DFT results

When Al₇P₅As₂ (space group R3m, No. 160) is calculated with LDA (remark: doubtful: it includes the strain energy of another functional's geometry), the enthalpy of formation is -0.56 eV/atom.

When Zr3Pb (space group P63/mmc) is calculated with r²SCAN, the enthalpy of formation is -0.23 eV/atom.

We ran r²SCAN on MgAgAuGeS4 (space group I-4) and found that its enthalpy of formation is -0.58 eV/atom.

We ran r2SCAN+D3(BJ) on Zn₆S₅Se (space group P31m, No. 157) and found that its enthalpy of formation is -0.99 eV/atom.

When BiK₂CsF₆ (space group R3, No. 146) is calculated with PET-MAD-S 1.6 (machine-learned potential), the enthalpy of formation is -2.86 eV/atom.

When NbVSi (space group P4/nmm) is calculated with PBEsol+SOC (remark: doubtful: it includes the strain energy of another functional's geometry), the enthalpy of formation is -0.67 eV/atom.

Experiment gives BaAl2O4 (P63) a formation enthalpy of -2324 kJ/mol (298 K, Kubaschewski's thermochemical tables). When BaAl2O4 (space group Ama2) is calculated with PBEsol+D3, the enthalpy of formation is -3.17 eV/atom.

We ran HSE06 on Zn₆SeTe₅ (space group R3, No. 146) (remark: doubtful: it includes the strain energy of another functional's geometry) and found that its enthalpy of formation is -0.64 eV/atom.

We ran rVV10 on CuMnSe₂ (space group P4̄m2, No. 115) and found that its enthalpy of formation is -0.24 eV/atom.

We ran MACE-MPA-0 (machine-learned potential) on Cu₂YLaO₂Te₂ (space group P4mm, No. 99) and found that its enthalpy of formation is -1.92 eV/atom.

When Al₂La₂Y (space group Cmmm, No. 65) is calculated with vdW-DF-C09, the enthalpy of formation is -0.19 eV/atom.

When LiCuAl2O4 (space group R-3m) (1 + 1 superlattice) is calculated with HSE06, the enthalpy of formation is -2.44 eV/atom.

When ordered AuIn₀.₅Ga₀.₅S₂ (space group I4̄, No. 82) is calculated with PBEsol, the enthalpy of formation is -0.34 eV/atom.

When wurtzite-derived magnesium germanium nitride is calculated with PET-OMAD-S+D3(BJ) (machine-learned potential), the enthalpy of formation is -0.80 eV/atom.

When MgZr₂ (space group I4/mmm, No. 139) is calculated with r2SCAN+SOC (remark: doubtful: it includes the strain energy of another functional's geometry), the enthalpy of formation is -0.01 eV/atom.

We ran LDA on FeAlSr₆O₂ (space group Fm3̄m, No. 225) (remark: doubtful) and found that its enthalpy of formation is -0.97 eV/atom.

When BeRbP (space group P6̄m2, No. 187) is calculated with r²SCAN, the enthalpy of formation is -0.50 eV/atom.

We ran PBEsol on AgYS₂ (space group C2, No. 5) and found that its enthalpy of formation is -1.37 eV/atom.

When RuMoVTa (space group F4̄3m, No. 216) is calculated with PET-OMat-S (machine-learned potential), the enthalpy of formation is -0.27 eV/atom.

We ran optB88-vdW on AgCs₃Te (space group P6₃/m, No. 176) (remark: doubtful: it includes the strain energy of another functional's geometry) and found that its enthalpy of formation is -0.69 eV/atom.

We ran r2SCAN+D3(BJ) on CsNaCdS2 (space group I-4m2) and found that its enthalpy of formation is -1.21 eV/atom.

We ran HSE06 on Al₃AgZr₂ (space group R3̄m, No. 166) and found that its enthalpy of formation is -0.49 eV/atom.

When CdPt₄Ba (space group F4̄3m, No. 216) is calculated with HSE06, the enthalpy of formation is -0.57 eV/atom.

We ran r²SCAN on CdAgCuGeS₃Se (space group P1, No. 1) and found that its enthalpy of formation is -0.47 eV/atom.